Simulation summary

DFT-PBE gives CrRh2O4 (space group Fd-3m) (remark: doubtful) a N(E) within ~0.4 eV of EF of 0.852 states/eV per atom.
GFN1-xTB (tight binding) gives InGaN2 (space group P3m1) (-1.5% uniaxial strain along [1-100]) a lowest optical phonon frequency at Γ (imaginary shown as negative) of 78.69 cm⁻¹.
When C (Fd-3m) is measured, the density is 3.52 g/cm³ (diamond, natural) and a = 3.57 Å (diamond, natural diamond). DFT-PBE gives C (space group Fd-3m) a ρ_calc of 3.497 g/cm³, a ⟨dNN⟩ of 1.547 Å, a unit-cell edge length a of 3.573 Å and a C-site bond length averaged over the 4 nearest neighbours of 1.547 Å.
As measured, SbAgO3 (Fd-3m) has an optical gap of 2.3 eV (at room temperature, by spectroscopic ellipsometry, on a polished pressed pellet). DFT (LDA) predicts that SbAgO3 (space group Fd-3m) has a calculated bandgap of 0.3 eV.
DFT (LDA) gives RhCu3Al8 (space group C2) (+2.4% biaxial strain in the (001) plane) a unit-cell edge length a of 7.781 Å, a b of 6.116 Å, a c-axis lattice parameter of 7.519 Å, a ρ_calc of 4.838 g/cm³, a ⟨dNN⟩ of 2.474 Å and a shortest Al–X distance (X in the first shell) of 2.494 Å.
DFT-PBE gives B2 TiNi (space group Pm-3m) (remark: without LO-TO splitting) an ω_max(Γ) of 203 cm⁻¹.
PET-OMAD-S (machine-learned potential) predicts that a free-standing 2D crystal of GeSe (remark: without LO-TO splitting) has an ω_max(Γ) of 229 cm⁻¹.
rev-vdW-DF2 predicts that TaNbMo3 (space group Cm) (-2% uniaxial strain along [010]) has a cell volume per atom of 16 Å^3/atom.
PBE+D3(BJ) gives LaOBiSe2 (space group P4/nmm) (on the lattice of LaOBiS2) a lowest optical phonon frequency at Γ (imaginary shown as negative) of 24.42 cm⁻¹.
DFT-PBEsol gives LuSc5Ta2O14 (space group C2) (+3.6% biaxial strain in the (001) plane) a harmonic mean of the directional hole effective masses of 1.797 m_0, an E_strained − E_unstrained of 22.18 meV per atom and an average in-plane stress (tensile positive) of 8.487 GPa.
SCAN predicts that Cu2ZnSnS4 (space group I-42m) (remark: doubtful: the gap is so narrow that the bands may be crossed or inverted) has a calculated direct band gap of 0.142 eV.
PBE+D3(BJ) predicts that InGaSe2 (space group R3m) has a ρ_calc of 5.303 g/cm³, a ⟨dNN⟩ of 2.572 Å, a unit-cell edge length a of 3.897 Å, a c-axis lattice parameter of 24.46 Å and a Se-site bond length averaged over the 3 nearest neighbours of 2.574 Å.
DFT-PBE predicts that TiCoGe (space group P-62m) (+1.2% biaxial strain in the (11-20) plane) has a N(E) within ~0.2 eV of EF of 0.804 states/eV per atom, a DOS spin polarization near EF of 9.96 %, a largest atomic spin magnetic moment of 0.235 Bohr magnetons and an E_strained − E_unstrained of 3.522 meV per atom.
HSE06@PBE predicts that CsLiTaNbO6 (space group R3m) has a calculated direct band gap of 4.576 eV.
GFN1-xTB (tight binding) predicts that ZrSi5N8 (space group Pm) has a bulk modulus B0 of 153 GPa.
PBE+D3(BJ) predicts that CdI2-type HfSe2 (remark: without LO-TO splitting) has an ω_max(Γ) of 220 cm⁻¹.
As measured, Si3N4 (P63/m) has a bulk modulus of 259 GPa (single crystal, from elastic constants measured by Brillouin scattering). DFT-r2SCAN predicts that willemite-II Si3N4 has a bulk modulus B0 of 274 GPa.
rVV10 predicts that WTi3Se5TeS2 (space group P3m1) (+4.5% shear strain between [1-100] and [0001]) (remark: doubtful: the cell may not be fully relaxed) has an E_strained − E_unstrained of 0.654 meV per atom and a σ_shear of 0.145 GPa.
rev-vdW-DF2 predicts that ordered W0.25Mo0.75Te2 (space group Imm2) has a cell volume per atom of 25 Å^3/atom.
As measured, CdIn2Te4 (I-4) has a volume of 34.10 Å³/atom (diffraction). DFT-PBE predicts that CdIn2Te4 (space group P1) has a cell volume per atom of 37 Å^3/atom.
PET-MAD-S 1.6 (machine-learned potential) predicts that NbTiRu2O8 (space group P2/m) has a bulk modulus B0 of 218 GPa.
PET-OMat-S (machine-learned potential) gives HfZr2N3 (space group P-3m1) (-0.5% uniaxial strain along [11-20]) an E_strained − E_unstrained of 0.364 meV per atom and a uniaxial stress (tension positive) of -1.989 GPa.
PET-MAD-S 1.6 (machine-learned potential) predicts that NiCu2 (space group I4/mmm) (-0.8% biaxial strain in the (001) plane) has a lowest optical phonon frequency at Γ (imaginary shown as negative) of 154.4 cm⁻¹.
PET-OMat-S (machine-learned potential) predicts that TaNbCN (space group R3m) has a cell volume per atom of 11 Å^3/atom.